With MACE-MPA-0 (machine-learned potential), we obtain for HfSiCSn [Pmm2] (remark: without LO-TO splitting) a highest optical phonon frequency at Γ of 568 1/cm.
Calculations on SnGeSi₂O₈ [P3] (at 8 GPa) with r2SCAN yield an effective mass of electrons of 0.54 m_0.
With PBE, we obtain for Nb₂SrBa₃O₉ [P3̄m1] a lattice parameter along the a axis of 5.983 Å, a c-axis length of 7.802 Å, a density ρ of 5.694 g/cm³, a mean nearest-neighbour (NN) spacing of 2.178 Å, a shortest Ba nearest-neighbour distance of 2.798 Å and a first-shell Ba bond distance (max.) of 2.995 Å.
Calculations on SnTl₂Te₃ [C2/m] (+1.2% biaxial strain in the (001) plane) with rev-vdW-DF2 yield a V/N of 36.1 Å³/atom.
With PBE, we obtain for CuAuSn [I4/mmm] (-1.5% biaxial strain in the (110) plane) a lattice parameter along the a axis of 4.177 Å, a c-axis length of 12.76 Å, a density ρ of 11.32 g/cm³, a mean nearest-neighbour (NN) spacing of 2.697 Å, a shortest Cu nearest-neighbour distance of 2.670 Å and a first-shell Cu bond distance (max.) of 3.003 Å.
Calculations on MoFePb₂O₆ [C2/m] with PBE+U yield a formation enthalpy of -1.72 eV/atom.
Calculations on HgSn₂SeTe₂ [P3m1] with AM05 yield a V/N of 28.2 Å³/atom.
Calculations on ZnCd₆STe₆ [Cm] (+0.5% biaxial strain in the (100) plane) with PBE yield an effective mass of electrons of 0.07 m_0.
With PBE+D3(BJ), we obtain for AuTeI [P2₁/c] (+3% biaxial strain in the (010) plane) a first-shell Te bond distance (max.) of 2.709 Å and a relative change in the (010) interplanar spacing of -3.260 %.
With r2SCAN, we obtain for Ni₆Ca₄O₁₃ [Fmm2] a magnetic moment per atom of 0.00 μ_B/atom.
With HSE03, we obtain for Ag₂SiO₃ (silver metasilicate) [Cmcm] a calculated minimum vertical band gap of 2.139 eV.
Calculations on Zn₂CdMgTe₄ [Cm] (-0.75% biaxial strain in the (001) plane) with r2SCAN yield a V/N of 31.2 Å³/atom.
With PBE, we obtain for ZnMgO₂ [P3m1] (+2.4% biaxial strain in the (0001) plane, other dimensions held) an ε(0) of 8.7.
Calculations on Ga4P3As [Cm] with PBEsol yield a calculated band gap Eg of 1.32 eV. In experiments on GaP0.75As0.25 (alloy, F-43m), the band gap is 2.12 eV (300 K, indirect, single-crystal epitaxial film, optical measurement).
With PBE, we obtain for TiCrCN [Cm] a lattice parameter along the a axis of 5.129 Å, a unit cell dimension b of 3.022 Å, a c-axis length of 5.108 Å, a density ρ of 5.618 g/cm³, a mean nearest-neighbour (NN) spacing of 2.079 Å and a lattice angle β of the conventional cell of 109.9 deg.
Calculations on w-boron nitride [P6₃mc] (+1% uniaxial strain along [11-20]) with PBEsol (remark: without LO-TO splitting) yield a highest optical phonon frequency at Γ of 1111 1/cm. In the lab, unstrained BN (hexagonal, AA' stacking, P63/mmc) shows a highest zone-centre phonon of 1366 cm⁻¹ (Raman spectroscopy).